{"compound": "Na₂C₂", "space_group": "Immm", "method": "G₀W₀@r2SCAN", "minimum direct G0W0 band gap (r2SCAN starting point) [eV]": 6.30, "smallest vertical gap minus band gap by single-shot GW on r2SCAN orbitals [eV]": 0.05}
{"compound": "LaSbOSe₂", "space_group": "P2₁/c", "system": "start: r²SCAN", "method": "G₀W₀@r2SCAN", "minimum direct G0W0 band gap (r2SCAN starting point) [eV]": 1.43, "smallest vertical gap minus band gap by single-shot GW on r2SCAN orbitals [eV]": 0.00, "experiment": "LaSbOSe2 (P4/nmm): band gap 1.0 eV (powder, diffuse reflectance)"}
{"compound": "LiTlZn₂S₄", "space_group": "I4̄", "system": "start: r²SCAN", "method": "G₀W₀@r2SCAN", "minimum direct G0W0 band gap (r2SCAN starting point) [eV]": 2.54, "smallest vertical gap minus band gap by single-shot GW on r2SCAN orbitals [eV]": 0.00}
{"compound": "HfAuAl", "space_group": "F4̄3m", "system": "start: r²SCAN", "method": "G₀W₀@r2SCAN", "minimum direct G0W0 band gap (r2SCAN starting point) [eV]": 1.06, "smallest vertical gap minus band gap by single-shot GW on r2SCAN orbitals [eV]": 0.20}
{"compound": "Cd₃SbI₃", "space_group": "Amm2", "system": "start: r²SCAN", "method": "G₀W₀@r2SCAN", "minimum direct G0W0 band gap (r2SCAN starting point) [eV]": 1.74, "smallest vertical gap minus band gap by single-shot GW on r2SCAN orbitals [eV]": 0.00}
{"compound": "LiBePO4", "space_group": "Pna21", "method": "G₀W₀@r2SCAN", "minimum direct G0W0 band gap (r2SCAN starting point) [eV]": 10.26, "smallest vertical gap minus band gap by single-shot GW on r2SCAN orbitals [eV]": 0.08}
{"compound": "Sr₃In₂P₄", "space_group": "Pnnm", "system": "start: r²SCAN", "method": "G₀W₀@r2SCAN", "minimum direct G0W0 band gap (r2SCAN starting point) [eV]": 1.52, "smallest vertical gap minus band gap by single-shot GW on r2SCAN orbitals [eV]": 0.00}
{"compound": "tetragonal SrZrO₃", "method": "G₀W₀@r2SCAN", "minimum direct G0W0 band gap (r2SCAN starting point) [eV]": 5.89, "smallest vertical gap minus band gap by single-shot GW on r2SCAN orbitals [eV]": 0.08}